DFT results

EAM (force field) gives intermetallic Co₅Ag₆Cu in P3m1 a volume of 14.4 Å³ per atom.
r²SCAN+D3(BJ) gives HfTiSe₄ (hafnium titanium selenide) in P3̄m1 (+1% uniaxial strain parallel to [112̄0]) a volume of 23.6 Å³ per atom.
MACE-MPA-0 (machine-learned potential) predicts that Li₂TaOsSe₆ (lithium tantalum osmium selenide) in R3 has a volume of 20.6 Å³ per atom.
SevenNet-0+D3(BJ) (machine-learned potential) gives Ca₂CdSnCl₈ (calcium cadmium tin chloride) in P4mm (at 4.5 GPa) a volume of 23.8 Å³ per atom.
PBE+SOC gives Au3In in Pm-3m a volume of 18.8 Å³ per atom. As measured, Au3In (Pmmn) has a volume of 17.98 Å³/atom (diffraction).
LDA predicts that SnSeTe in P3m1 has a volume of 27.0 Å³ per atom.
PBEsol gives Ge6SiC5 in Cm a volume of 13.2 Å³ per atom.
PET-OMat-S (machine-learned potential) gives BaCuHfO₄ (barium copper hafnium oxide) in I4mm a volume of 13.7 Å³ per atom.
PBE predicts that MgGeN₂ in P3m1 (+1.6% uniaxial strain parallel to [0001]) has a volume of 12.5 Å³ per atom.
rigid-ion Morse (force field) predicts that TiSi₂O₆ in C2 (-2.4% biaxial strain parallel to (001)) has a volume of 13.7 Å³ per atom.
PBEsol predicts that PbTaSbO6 in F-43m has a volume of 13.7 Å³ per atom.
PET-OMat-S (machine-learned potential) gives PbSi₅C₃Ge₃ in P3m1 a volume of 17.2 Å³ per atom.
SevenNet-0 (machine-learned potential) gives Zn₆O₄SeS in P3̄m1 a volume of 12.3 Å³ per atom.
SevenNet-l3i5 (machine-learned potential) predicts that NaBaLaTeO₆ in F4̄3m has a volume of 14.2 Å³ per atom.
PET-OMAD-S (machine-learned potential) predicts that W4Mo in R-3m (+1% biaxial strain in the (0001) plane) has a volume of 15.8 Å³ per atom.
LDA gives Sr₂ZrRuO₆ (strontium zirconium ruthenium oxide) in P4/mbm a volume of 12.4 Å³ per atom.
vdW-DF-C09 gives NiP₂SnSe₆ in C2 a volume of 23.8 Å³ per atom.
MACE-MPA-0 (machine-learned potential) predicts that LaTiO₃ (lanthanum titanium oxide) in P3m1 has a volume of 13.6 Å³ per atom. In experiments on LaTiO3 (Pm-3m), the volume is 12.05 Å³/atom (diffraction).
PET-OMat-S (machine-learned potential) predicts that intermetallic Pt₃NiAl₄ in R3 has a volume of 14.3 Å³ per atom.
PET-OMat-S (machine-learned potential) predicts that Li₂SbNbO₆ in R3̄ has a volume of 10.9 Å³ per atom.
MACE-MPA-0 (machine-learned potential) predicts that orthorhombic PtSi in Pnma (-1.2% biaxial strain parallel to (001)) has a volume of 15.0 Å³ per atom. Experimentally, unstrained PtSi (Pnma) has a volume of 14.79 Å³/atom (diffraction).
r2SCAN gives CSi₅ in P3m1 a volume of 16.7 Å³ per atom.
PBEsol gives AgVOSe in Pmm2 a volume of 17.8 Å³ per atom.
PBE predicts that TaNbS₅ (tantalum niobium sulfide) in Cmcm has a volume of 34.5 Å³ per atom.
SevenNet-l3i5 (machine-learned potential) gives PdNiSi in P3m1 (+1.5% uniaxial strain along [1-100]) a volume of 13.2 Å³ per atom.
LDA gives SnCd₂Se₂Te in P3m1 a volume of 24.6 Å³ per atom.
rev-vdW-DF2 gives InB₃N₄ in Pmm2 a volume of 10.7 Å³ per atom.
PBE+U predicts that Eu2IrAl3 in P63/mmc has a volume of 21.2 Å³ per atom.
rigid-ion Morse (force field) predicts that SnGe₃O₈ in Cmmm (-1.5% uniaxial strain parallel to [001]) has a volume of 9.9 Å³ per atom.
r2SCAN gives ZrTi₉Ge₆ (zirconium titanium germanide) in Amm2 (at 3 GPa) a volume of 16.1 Å³ per atom.
TPSS gives face-centered cubic Mo a volume of 15.9 Å³ per atom. In the lab, Mo (Im-3m) shows a volume of 15.58 Å³/atom (diffraction).
LDA predicts that PtCd2Zn in P4/mmm (-2% uniaxial strain along [001]) has a volume of 16.7 Å³ per atom.